Q: What does LDA (VWN)+SOC give for a (001) film of VNi2 (about 8 Å thick, with Pt for the outermost Ni)?
A: The computed E_g is 0.00 eV.

Q: What does PBEsol give for PdNi3GeSi3 (No. 6)?
A: The computed E_g is 0.00 eV.

Task: estimate the HSE06@PBE result for PbSn3MgSe3Te2 (No. 8).
Answer: computed E_g 0.56 eV

Q: What does PBE give for the (001) α-MoSi2 surface (No. 139) (slab thickness = 11.8 Å)?
A: The computed E_g is 0.00 eV.

Q: What does rSCAN give for the (010) surface of GeSi2N4 (P21/m) (7.4 Å film)?
A: The computed E_g is 1.29 eV.

Q: What does HSE06@PBE give for a sheet of In2SeS (P-3m1) (2 layers)?
A: The computed E_g is 1.92 eV.

Task: estimate the PBEsol result for NiCo2V (No. 166).
Answer: computed E_g 0.00 eV

Q: What does HSE06 give for SnGe2N4 (P21/m)?
A: The computed E_g is 2.56 eV.

Q: What does LDA give for the (100) NbAs surface (No. 109) (slab thickness = 3.4 Å)?
A: The computed E_g is 0.00 eV.
As measured, bulk NbAs (I41md) has a band gap of 0 eV (a metal, no gap).

Task: estimate the RPBE result for the (110) Ni surface (No. 225) (slab thickness = 18.4 Å).
Answer: computed E_g 0.00 eV
Experiment gives bulk Ni (Fm-3m) a band gap of 0 eV (a metal, no gap).

Task: estimate the PBEsol result for WTaTe4 (No. 31).
Answer: computed E_g 0.00 eV

Q: What does HSE06@PBE give for PtRbCsI6 (No. 216)?
A: The computed E_g is 1.02 eV.

Q: What does HSE06@PBE give for a two-dimensional structure of 2H-SnS2 (No. 164) (2 monolayers)?
A: The computed E_g is 2.29 eV.
Measurements on SnS2 (P-3m1) find a band gap of 2.27 eV (monolayer).

Q: What does PBEsol give for the (110) 3C-GaP surface (slab thickness = 5.8 Å)?
A: The computed E_g is 0.30 eV.
In experiments on bulk GaP (cubic, F-43m), the band gap is 2.26 eV (300 K).

Task: estimate the HSEsol result for AlGaInN3 (No. 8).
Answer: computed E_g 2.36 eV

Task: estimate the PBE0@PBE result for Zn8S6SeTe (Cm).
Answer: computed E_g 2.59 eV

Task: estimate the PBE result for the (11-20) surface of InGaNAs (P3m1) (3.8 Å film).
Answer: computed E_g 1.98 eV

Q: What does PBE give for Cu2InGaSe4 (I-42m)?
A: The computed E_g is 0.00 eV.

Q: What does HSE06@PBE give for ZnAg2SiSO3 (No. 7)?
A: The computed E_g is 2.10 eV.

Task: estimate the LDA result for the (010) surface of B2NAs (C2/m) (6.6 Å film).
Answer: computed E_g 0.36 eV

Task: estimate the HSE06 result for a slab cut parallel to the (110) plane of SnTiS4 (about 8 Å thick, orientation given in the ordered crystal's axes, with tellurium in place of the outermost sulfur).
Answer: computed E_g 0.77 eV

Q: What does PBEsol give for GaPSe4 (No. 82)?
A: The computed E_g is 1.41 eV.

Task: estimate the rVV10 result for ordered Al0.25Ga0.75 (No. 221).
Answer: computed E_g 0.00 eV

Task: estimate the LDA result for a sheet of AgP2BiSe6 (R-3) (4 layers).
Answer: computed E_g 1.19 eV
Experiment gives bulk AgP2BiSe6 (R-3) a band gap of 1.44 eV (single crystal, optical transmission).

Q: What does r²SCANh give for the (11-20) YLa3O6 surface (No. 156) (slab thickness = 7.7 Å)?
A: The computed E_g is 3.92 eV.

Q: What does HSE06@PBE give for the (11-20) ordered LiTa0.5Nb0.5O3 surface (No. 148) (slab thickness = 10.4 Å) (remark: doubtful: the cells may differ in a second way, such as a distortion that only some of them made, so their differences needn't come from the stated change)?
A: The computed E_g is 5.14 eV.

Q: What does HSE06@PBE give for GeSiN2O (No. 9)?
A: The computed E_g is 5.42 eV.

Q: What does LDA give for ordered In0.5Ga0.5AlO3 (No. 8)?
A: The computed E_g is 2.85 eV.

Task: estimate the LDA result for a slab cut parallel to the (100) plane of SnMg (about 11 Å thick, orientation given in the ordered crystal's axes, with silver in place of the outermost magnesium).
Answer: computed E_g 0.00 eV

Q: What does HSE06@PBE give for the (010) TlBS3 surface (No. 14) (slab thickness = 17.6 Å)?
A: The computed E_g is 2.72 eV.

Task: estimate the r2SCAN result for the (11-20) ordered Mg0.5Hg0.5Te surface (No. 160) (slab thickness = 9.2 Å).
Answer: computed E_g 1.63 eV

Task: estimate the PBE+D3(BJ) result for ordered TiSTe0.75Se0.25 (No. 156).
Answer: computed E_g 0.00 eV